First-principles data

At the AM05 level, LaSbS2Br2 (P21/c) shows an average volume per atom of 29 Å^3/atom. Experimentally, it has a volume of 28.48 Å³/atom (diffraction).
At the rVV10, Reuss's bound, as under hydrostatic pressure level, layered LiCoO2 (R-3m) shows a B0 of 143 GPa. In the lab, it shows a bulk modulus of 141 GPa (layered rhombohedral (O3), powder, 300 K, high-pressure synchrotron XRD).
According to DFT-r2SCAN, filled skutterudite CeRu4Sb12 has a B0 of 103 GPa. Measurements on it find a bulk modulus of 96.6 GPa (filled skutterudite, single crystal, 4.2 K, ultrasonic phase comparison).
At the revTPSS level, corundum-type Mg4Ta2O9 shows a formation energy from the elements of -2.9 eV atom⁻¹.